Calculated properties

Formula; Space group; System; Method; Result; experiment
trigonal ordered Si0.5Ge0.5; #156; (0001)-plane biaxial strain: +3.6%; GGA-PBEsol; "lattice parameter a 4.071 angstrom; unit cell dimension c 9.485 angstrom; density 3.686 g/cc; average nearest-neighbor distance 2.413 angstrom; minimum distance from Si to its nearest neighbors 2.406 angstrom; longest center-to-vertex distance in the Si coordination polyhedron 2.466 angstrom"; -
cuprite copper(I) oxide; -; -; GGA-PBE; "lattice parameter a 4.322 angstrom; density 5.888 g/cc; average nearest-neighbor distance 1.871 angstrom; minimum distance from O to its nearest neighbors 1.871 angstrom; longest center-to-vertex distance in the O coordination polyhedron 1.871 angstrom"; a = 4.26 Å (cubic), density = 6.1 g/cm³ (Cu2O type, 293 K, X-ray density)
MnCo4B2Si; I4/mcm; -; GGA-PBE; "lattice parameter a 5.570 angstrom; unit cell dimension c 10.01 angstrom"; -
cubic Li-Au-Sn compound Li2AuSn; #216; (111)-plane biaxial strain: +1.2%; r²SCAN; "lattice parameter a 6.518 angstrom; density 7.908 g/cc; average nearest-neighbor distance 2.785 angstrom; minimum distance from Au to its nearest neighbors 2.781 angstrom; longest center-to-vertex distance in the Au coordination polyhedron 2.836 angstrom; out-of-plane strain ε⊥ for the (111) orientation -0.449 %"; unstrained Li2AuSn (F-43m): a = 6.438 Å (diffraction)
monoclinic niobium nickel oxide (NbNi5O8); #12; -; PBE+U; "lattice parameter a 10.22 angstrom; cell length b 6.181 angstrom; unit cell dimension c 6.024 angstrom; interaxial angle β in the conventional cell 125.5 °"; -
monoclinic ordered Ge0.5Si2.5N4; #6; (001)-plane biaxial strain: -2%; r²SCAN; "lattice parameter a 7.509 angstrom; cell length b 2.876 angstrom; unit cell dimension c 7.732 angstrom; density 3.697 g/cc; average nearest-neighbor distance 1.724 angstrom; minimum distance from N to its nearest neighbors 1.708 angstrom"; -
Sc2Ge2Te5; P-3m1; -1.5% biaxial strain in the (0001) plane; rev-vdW-DF2; "lattice parameter a 4.106 angstrom; unit cell dimension c 17.25 angstrom; density 5.758 g/cc; average nearest-neighbor distance 2.901 angstrom; minimum distance from Sc to its nearest neighbors 2.831 angstrom; longest center-to-vertex distance in the Sc coordination polyhedron 3.048 angstrom"; -
scheelite calcium tungstate; -; (001)-plane biaxial strain: -2%; GGA-PBE; "lattice parameter a 5.208 angstrom; unit cell dimension c 11.71 angstrom; density 6.020 g/cc; average nearest-neighbor distance 1.912 angstrom; minimum distance from Ca to its nearest neighbors 2.442 angstrom; longest center-to-vertex distance in the Ca coordination polyhedron 2.485 angstrom"; "CaWO4 (scheelite, I41/a): a = 5.24, c = 11.374 Å (298 K, recovered after high-pressure laser heating, powder XRD); unstrained CaWO4 (scheelite, I41/a): density = 6.1 g/cm³ (specific gravity)"